DFT results

According to PBE, the point defect Si_N (q = 0) in Hf4SiCN2 [C2/m, No. 12] (pure-element reservoirs, 24-atom supercell) has a formation energy E_f of 3.39 eV.
When undoped CuAl0.5Ga0.5O2 (alloy, R-3m) is measured, the band gap is 2.84 eV (optical absorption). At the HSE06 level, Hg substituting for Cu in Cu2AlGaO4 [P-3m1] (1 in 8) (remark: doubtful) shows a calculated maximum gap around the Fermi energy of 0.947 eV.
According to r²SCAN+D3(BJ), a neutral S vacancy in Hf2SSe2Te [P3m1] (24-atom cell, from the pure elements) has a formation energy E_f of 4.98 eV.
At the PBE level, a (11-20)-oriented Fe3Co2Ni surface [P-3m1, No. 164] (4.0 Å slab) shows an average nearest-neighbor distance of 2.377 Å, a vertical distance between the film's topmost and bottommost nuclei of 2.110 Å and a closest atom–atom distance of 2.370 Å.
According to SCAN, a sheet of ZrSn2S6 has an E_vac − E_VBM of 7.02 eV.
According to revPBE, a (11-20)-oriented ordered In0.5Ga0.5P surface [P3m1, No. 156] (6.1 Å slab) has an electron affinity of 4.27 eV.
According to revTPSS, ordered Sc0.5Al0.25In0.25N [Cm, No. 8] (remark: doubtful: it includes the strain energy of another functional's geometry) has a mixing energy relative to Sc3InN4 and Al3InN4 in the C2/m structure of 46.11 meV/atom.
According to PBE+D3(BJ), the point defect S_i (q = 0) in NbSnS2Se2 [P3m1, No. 156] (supercell of 24 atoms) has a maximum host-atom displacement of 2.399 Å.
At the PET-OMAD-S (machine-learned potential) level, a (100)-oriented In5N2P3 surface [Imm2, No. 44] (3.9 Å slab) shows a surface energy per unit area of 0.61 J/m².
At the r2SCAN level, Hg substituting for Cd in zinc-blende CdTe [F-43m] (1 in 16) shows a substitution energy E_sub of 0.77 eV.
According to PET-MAD-S 1.6 (machine-learned potential), the (010) surface plane of frohbergite (FeTe2) (15.4 Å slab) has a surface energy per unit area of 0.82 J/m².
At the PBE+D3 level, a (11-20)-oriented Al3P2As surface [P3m1, No. 156] (7.8 Å slab) shows an electron affinity of 4.18 eV.